Computed values

Formula & Symmetry & Case & Theory & Volume [Å³/atom] & experimental value \\
\hline
ordered Ta$_{0.75}$Nb$_{0.25}$NO & No. 8 & +1% isotropic strain within the (001) plane & MACE-MPA-0 (machine-learned potential) & 14 & - \\
Ti7Ag3Al4 & P4mm & - & DFT (PBE) & 17 & - \\
δ-TaN & Fm-3m & - & DFT (PBEsol) & 10 & TaN (P6/mmm): volume = 11.28 Å³/atom (diffraction) \\
ZrGe3O8 & P2/c & P2/c order with 25% unlike pairs & MACE-MPA-0 (machine-learned potential) & 12 & - \\
ordered Sr$_{0.5}$Ca$_{0.5}$SnO$_3$ & No. 225 & under 2.5 GPa & DFT (PBEsol) & 13 & - \\
CaLa2TiO6 & R-3 & - & DFT (PBE) & 14 & - \\
YSc2InN4 & R3m & -0.75% biaxial strain in the (0001) plane & PET-MAD-S 1.6 (machine-learned potential) & 12 & - \\
NiCu$_2$Zn & No. 123 & under uniaxial strain of +1.5% in the [001] direction & PET-OMAD-S (machine-learned potential) & 11 & unstrained NiCu2Zn (P4/mmm): volume = 12.01 Å³/atom (diffraction) \\